Calculated properties

D019 WCo3 (P63/mmc), under biaxial strain of +2.4% in the (0001) plane by EAM (force field) -> V/N 12.5 Å3/atom [experiment: unstrained WCo3 (P63/mmc): volume = 11.69 Å³/atom (diffraction)]
C10H4Cl5NO2S (P-1) by r²SCAN+D3(BJ) -> V/N 15.0 Å3/atom [experiment: volume = 15.86 Å³/atom (294 K, diffraction)]
Ag5 Au2 (I4/mmm), under biaxial strain of +2% in the (100) plane by EAM (force field) -> V/N 17.4 Å3/atom
tetragonal zircon BiVO4 (I41/amd), +1.5% uniaxial strain along [001] by DFT-LDA -> V/N 14.0 Å3/atom [experiment: unstrained BiVO4 (I41/amd): volume = 14.63 Å³/atom (diffraction)]
Ba3 O7 Ti2 (Imm2) by r2SCAN meta-GGA -> V/N 14.3 Å3/atom
Au1 Br2 Cl1 K2 Rb2 (P2/m), under biaxial strain of +3.6% in the (001) plane by DFT-LDA -> V/N 33.7 Å3/atom
Pd1 Te1 (F-43m) by MS2 -> V/N 26.1 Å3/atom [experiment: Pd1 Te1 (P63/mmc): volume = 21.17 Å³/atom (diffraction)]
V3AlN (Cmcm) by MACE-MPA-0 (machine-learned potential) -> V/N 12.1 Å3/atom
CaNiPt3S5O3 (Cm) by r2SCAN meta-GGA (remark: not the ground state) -> V/N 18.8 Å3/atom
Pd1 Pt7 (Fm-3m), under biaxial strain of +2.25% in the (001) plane by EAM (force field) -> V/N 15.2 Å3/atom
ordered Hg0.8Zn0.2Se0.2Te0.8 (Cm) by PET-MAD-S 1.6 (machine-learned potential) -> V/N 32.7 Å3/atom
Fe7 Ir1 (P4/mmm) by HSE12 (remark: doubtful) -> V/N 12.8 Å3/atom
RbK2Cu3P2 (R-3m), +1.5% uniaxial strain along [11-20] by HSE06 hybrid DFT -> V/N 24.6 Å3/atom
Ba2 Cu1 Pd3 Zn4 (C222), -1% axial strain in the [100] direction by PET-OMAD-S (machine-learned potential) -> V/N 20.1 Å3/atom
Mn1 P1 Sr1 (P4/nmm), P = 1.5 GPa by DFT-LDA -> V/N 20.1 Å3/atom
Cr1 Rb1 Se2 (C2/c) by PET-OMat-S (machine-learned potential) (remark: doubtful: it relaxed to a cell whose proportions differ from the given one's by over 8%) -> V/N 30.6 Å3/atom
Al2 As3 Ga4 P3 (Pm), +1.2% axial strain in the [100] direction by r2SCAN meta-GGA -> V/N 21.7 Å3/atom
Co1 Ir2 Zr4 (R-3m), P = 4 GPa by CHGNet 0.3.0 (machine-learned potential) -> V/N 19.1 Å3/atom
Al1 Fe3 In1 Si3 (P-1) by HSE06 hybrid DFT -> V/N 12.6 Å3/atom
Fe1 O1 Se1 (P21/c), P = 5 GPa by SOGGA -> V/N 11.2 Å3/atom
Cu1 Mg1 Ru1 Zn1 (Pmmm), under biaxial strain of +3.6% in the (001) plane by vdW-DF2 -> V/N 15.8 Å3/atom
Au1 Rh7 (Fm-3m), +2.4% axial strain in the [110] direction by DFT (PBEsol) -> V/N 14.1 Å3/atom
Li3AsO4 (P-43n), +3% biaxial strain in the (001) plane by r2SCAN meta-GGA -> V/N 10.7 Å3/atom
Co2 Fe1 Mn3 Ni6 (Pmm2), under biaxial strain of +1% in the (001) plane by MEAM (force field) -> V/N 11.5 Å3/atom